Computed values

Sn$_2$K$_2$Se$_5$ (space group C2/c) / DFT (r2SCAN) / volume: 30.6 Å^3/atom
MnSiS$_3$, two-dimensional crystal / rev-vdW-DF2 / average nearest-neighbour interatomic distance: 2.321 Å / thickness between the outermost atoms: 5.603 Å / cell parameter a: 3.337 Å / average distance from the Mn site to its 3 nearest neighbors: 2.288 Å
ordered Ta$_{0.25}$Nb$_{0.75}$P (space group Pm), +1% [001] uniaxial strain / AM05 / density of states within about 0.2 eV of the Fermi energy: 0.720 states/eV per atom
ordered Ta$_{0.5}$Nb$_{0.5}$N (space group P$\bar{6}$) / LAK / density of states within about 0.4 eV of the Fermi energy: 0.093 states/eV per atom
LaBe$_2$N$_2$Cl (space group P$\bar{6}$m2) / PET-MAD-S 1.6+D3(BJ) (machine-learned potential) / volume: 12.7 Å^3/atom
Nb$_2$HfPb$_3$O$_9$ (space group Cmmm), biaxially strained by +1% in the (001) plane, cell otherwise fixed / DFT (r2SCAN) / density of states within about 0.4 eV of the Fermi energy: 0.310 states/eV per atom / strain energy per atom: 3.423 meV atom⁻¹ / average in-plane stress (tensile positive): 4.252 GPa
Nd2AlGaO6 (space group R-3), +3% biaxial strain in the (0001) plane / DFT-PBEsol / calculated band gap: 0.00 eV
Mg4Se3Te (space group P3m1), +0.8% uniaxial strain along [1-100] / DFT-PBEsol / strain energy per atom: 0.208 meV atom⁻¹ / uniaxial stress (tension positive): 0.310 GPa
Ni$_3$Si (space group Pm$\bar{3}$m) / DFT (LDA) (remark: doubtful) / density of states within about 0.2 eV of the Fermi energy: 0.439 states/eV per atom
Al$_7$N$_2$P$_3$As$_2$ (space group Imm2), +3% [001] uniaxial strain / DFT-PBEsol / calculated band gap: 0.00 eV
ordered Zr$_{0.4}$Ti$_{0.6}$N (space group R$\bar{3}$m), -3% isotropic strain within the (0001) plane / DFT-PBEsol / cell parameter a: 2.989 Å / c lattice constant: 38.58 Å / mass per unit volume: 6.609 g/cm3 / average nearest-neighbour interatomic distance: 2.123 Å / shortest bond length from N to its first coordination sphere: 2.090 Å / maximum first-shell N–neighbour separation r$_{max}$: 2.237 Å
Sr$_2$N (space group R$\bar{3}$m) / PW91 / volume: 29.9 Å^3/atom
AlBiSc$_2$O$_6$ (space group R3) / DFT-PBE / mass per unit volume: 5.742 g/cm3 / average nearest-neighbour interatomic distance: 2.020 Å / cell parameter a: 5.387 Å / c lattice constant: 14.56 Å / average distance from the Bi site to its 6 nearest neighbors: 2.439 Å
MnDyHo$_2$ (space group Pnma) / DFT-PBE / cell parameter a: 7.135 Å / cell length b: 9.394 Å / c lattice constant: 6.287 Å
ordered Sn$_{1.5}$Ge$_{1.5}$N$_4$ (space group Imm2) / DFT-PBEsol / conduction-band effective mass: 0.13 mₑ
rhombohedral CsGeCl3 (space group R3m), -0.75% uniaxial strain along [1-100] / DFT-PBE (remark: without LO-TO splitting) / highest optical phonon frequency at Γ: 226 cm-1; vs measured: unstrained CsGeCl3 (R3m): highest zone-centre phonon = 237 cm⁻¹ (powder, unpolarised Raman)